Simulation summary

LDA gives hexagonal BaMg2(10-10) surface [P63/mmc] (11.2-Å-thick slab) a work function of 2.63 eV.
GFN1-xTB (tight binding) gives Sb_S in trigonal Pt3SSe5 [P3m1] (on 1 of 4 sublattice sites) a density of states within about 0.4 eV of the Fermi level of 0.333 states/eV per atom.
PBEsol predicts that CdPbSeTe [P3m1] has a volume of 36.4 Å³ per atom.
LDA (VWN) gives cubic cobalt [Fm-3m] a density of states within about 0.2 eV of the Fermi level of 1.166 states/eV per atom, a mean Fermi velocity of 3.672 10⁵ m/s, a spin polarisation near the Fermi level of -70.80 % and a largest spin moment on one atom of 1.629 μB. As measured, Co (cubic close-packed (fcc), nanocrystalline, Fm-3m) has an ordered moment of 1.8 μB (film, 21.6 nm, for Co, 300 K, SQUID magnetometry).